Simulation summary

[PET-MAD-S 1.6+D3(BJ) (machine-learned potential)] Sr2ZrTiO6 (No. 87), uniaxial [110] strain of -0.75%: cell volume per atom = 12.7 Å3/atom
[CHGNet 0.3.0+D3(BJ) (machine-learned potential)] hafnium trisulphide (No. 11), uniaxial [001] strain of -1%: cell volume per atom = 19.5 Å3/atom
[DFT (PBEsol)] NbV2C2Sn (Imm2), at 3 GPa: density of states within about 0.2 eV of the Fermi energy = 0.865 states/eV per atom
[SevenNet-0 (machine-learned potential)] GaAl2P2As (No. 8) (remark: without LO-TO splitting): maximum zone-center phonon frequency (no LO-TO splitting) = 396 cm⁻¹
[AM05] Zr5Al2C3 (No. 166): calculated band gap = 0.00 eV
[DFT (PBE)] ZrHfO4 (P-4m2): enthalpy of formation = -3.41 eV atom⁻¹
[DFT (PBEsol)] GaAl5N3P3 (Cm), +0.5% biaxial strain in the (001) plane: unit-cell edge length a = 12.61 angstrom, b = 3.496 angstrom, unit cell dimension c = 8.469 angstrom, theoretical density = 3.155 g cm⁻³, average nearest-neighbour interatomic distance = 2.058 angstrom, d_min(P–first shell) = 2.239 angstrom
[PET-OMat-S (machine-learned potential)] RuMn2Pd (No. 123) (remark: doubtful: it relaxed to a cell whose proportions differ from the given one's by over 8%): cell volume per atom = 14.1 Å3/atom
[GW (G0W0 from PBE)] beryllia (No. 136): calculated direct band gap = 9.981 eV [expt.: BeO (wurtzite, P63mc): band gap 10.6 eV]
[DFT (PBEsol)] ZrMoN2 (No. 187), ε_biax = +3% in the (0001) plane: unit-cell edge length a = 3.026 angstrom, unit cell dimension c = 5.729 angstrom, theoretical density = 7.867 g cm⁻³, average nearest-neighbour interatomic distance = 2.220 angstrom, d_min(Zr–first shell) = 2.344 angstrom, longest Zr bond length in the first coordination shell = 2.344 angstrom
[WC] Sr2BiTaO6 (Amm2), +2% biaxial strain in the (010) plane: cell volume per atom = 17.2 Å3/atom
[DFT (PBE)] Ta2NbWO8 (No. 10): cell volume per atom = 11.8 Å3/atom
[DFT-LDA] CoNiGeSi (No. 99): average Fermi velocity = 3.581 10⁵ m/s
[HSEsol] ordered CdSe0.5Te0.5 (No. 160), cell parameters taken from Hg2SeTe: calculated band gap = 0.82 eV
[PET-MAD-S 1.6 (machine-learned potential)] BaGa2H2 (No. 164) (remark: without LO-TO splitting): maximum zone-center phonon frequency (no LO-TO splitting) = 1471 cm⁻¹
[HSE06 hybrid DFT] Ba2SrP2O8 (No. 166): calculated direct band gap = 7.360 eV
[rigid-ion Morse (force field)] CaZnO2 (No. 166), R3m ordering, 50% unlike pairs: cell volume per atom = 11.3 Å3/atom
[PET-OMat-S+D3(BJ) (machine-learned potential)] AlB2P2Sb (No. 156), at 2.5 GPa: cell volume per atom = 16.1 Å3/atom
[r2SCAN meta-GGA] TiVO4 (No. 119), +4.5% [110]/[001] shear strain: total magnetic moment per atom = 0.17 μB per atom
[vdW-DF] boron nitride (No. 187), ε_biax = +4.5% in the (0001) plane (remark: doubtful): direction-averaged hole mass mh (harmonic mean) = 1.068 m₀
[r2SCAN meta-GGA] Sc3BN4 (P21/m): theoretical density = 3.647 g cm⁻³, average nearest-neighbour interatomic distance = 1.882 angstrom, unit-cell edge length a = 5.733 angstrom, b = 2.996 angstrom, unit cell dimension c = 11.00 angstrom, ∠(a, c) of the conventional cell = 103.7 °
[DFT (PBE)] dilithium molybdate (No. 227) (remark: doubtful): direction-averaged hole mass mh (harmonic mean) = 1.732 m₀
[GW (G0W0 from PBE)] 3C-SiC (F-43m), +1.2% uniaxial strain along [001]: calculated direct band gap = 5.591 eV [expt.: unstrained SiC (3C, F-43m): smallest direct gap 6.0 eV (298 K)]
[HSE06@PBE] BaSnN2C2S2Cl2 (No. 6), ε_biax = -1.6% in the (001) plane (remark: doubtful: the step to a band edge, which was taken from another method's bands, may not hold here): calculated band gap = 3.34 eV